With rev-vdW-DF2, we obtain for trigonal TaAlSi [P3_112] a formation energy per atom of -0.33 eV/atom. Calculations on coloradoite (mercuric telluride) (-3% biaxial strain in (110), no Poisson relaxation) with LAK yield a calculated E_gap of 0.00 eV. In experiments on unstrained HgTe (F-43m), the band gap is 0.0 eV (300 K). Calculations on orthorhombic BaCa3Se4 [Cmmm] with MS-PBEl yield a formation energy per atom of -2.06 eV/atom. Calculations on MnFe5Pd2 [Pmmm] with SevenNet-0 (machine-learned potential) (remark: doubtful: it relaxed to a cell whose proportions differ from the given one's by over 8%) yield a formation energy per atom of 0.01 eV/atom. With PBEsol+U, we obtain for cubic Ca6Si2NF [Fm-3m] a volume per atom of 21.2 Å3/atom. Calculations on tetragonal V5Se4 [I4/m] (+1.5% equibiaxial strain in (001)) with r2SCAN yield a volume per atom of 16.3 Å3/atom. With r2SCAN, we obtain for tetragonal ZrRuIr2 [P4/mmm] a C13 of 218.6 GPa, a C33 of 398.9 GPa, a C44 of 185.8 GPa, a ν_H of 0.291, a longitudinal sound speed in the polycrystalline material of 5.400 km/s and a transverse wave speed c_T in a polycrystalline solid of 2.932 km/s. Calculations on tetragonal ScMnAsO [P4/nmm] (moments alternating up-down-up-down) with r2SCAN yield a magnetic moment of 0.00 μB/atom. Calculations on monoclinic SrPb4O5 [C2/m] with MACE-MPA-0 (machine-learned potential) yield a formation energy per atom of -1.46 eV/atom. With PBEsol, we obtain for orthorhombic-I ZrO2 [Pbca] a volume per atom of 11.2 Å3/atom. In experiments on ZrO2 (P21/c), the volume is 11.73 Å³/atom (298 K, diffraction). With HSE06, we obtain for BaSbO3 [C2/m] (remark: doubtful: the k-points may have missed a band edge, or a crossing of bands) a calculated E_gap of 1.55 eV. Measurements on BaSbO3 (breathing-distorted cubic perovskite, Fm-3m) find a smallest direct gap of 2.54 eV (powder, 300 K, diffuse reflectance spectroscopy). Calculations on orthorhombic Ba2CdS3 [Pnma] with r²SCAN+rVV10 yield a hole effective mass (harmonic mean over directions) of 0.762 m_e. With PET-OMat-S (machine-learned potential), we obtain for hexagonal La12CoAuIn4 [P-62m] (remark: without LO-TO splitting) a maximum zone-center phonon frequency (no LO-TO splitting) of 134 cm^-1. Calculations on triclinic Co2Cu2In2BiSb [P1] (P1 configuration, 50% heteroatomic pairs) with HSE06 yield an electronic DOS in a window of about ±0.4 eV centered on the Fermi energy of 0.348 states/eV per atom. With PBEsol+D3(BJ), we obtain for triclinic CuAs2O6 [P-1] (under uniaxial strain of -2.4% in the [010] direction) a maximum spin magnetic moment on a single atom of 0.586 μB. Calculations on tetragonal ScPt6Ag [P4/mmm] with r2SCAN yield a bulk modulus B_0 of 218 GPa. Calculations on orthorhombic NiPdIn2 [Pmm2] with HSE06 yield an electronic DOS in a window of about ±0.4 eV centered on the Fermi energy of 0.288 states/eV per atom. Calculations on tetragonal Ni8Ge [I4/mmm] with r2SCAN yield a formation energy per atom of -0.08 eV/atom. With r2SCAN, we obtain for monoclinic KHf2PbSe6 [C2/c] a volume per atom of 29.1 Å3/atom. With WC, we obtain for orthorhombic Al3PAs2 [Immm] an electronic DOS in a window of about ±0.2 eV centered on the Fermi energy of 0.371 states/eV per atom. Calculations on monoclinic NaLiV2Se3S [C2/m] (+1.5% equibiaxial strain in (001)) with HSE06 yield a maximum first-shell bond length around vanadium of 2.499 Å and a strain perpendicular to the (001) plane of -0.688 %. Calculations on tetragonal Y3Cu2Au [P4/mmm] with HSE06 yield a formation energy per atom of -0.47 eV/atom. With HSE06+D3(BJ), we obtain for orthorhombic Au2AlGaS4 [I222] a calculated E_g (direct) of 1.919 eV. With r2SCAN, we obtain for Sr2MgAg4Ga3 [P-4m2] a cell parameter a of 4.468 Å, a c lattice constant of 11.22 Å, a density of 6.229 g/cm³ and a mean NN distance of 2.806 Å.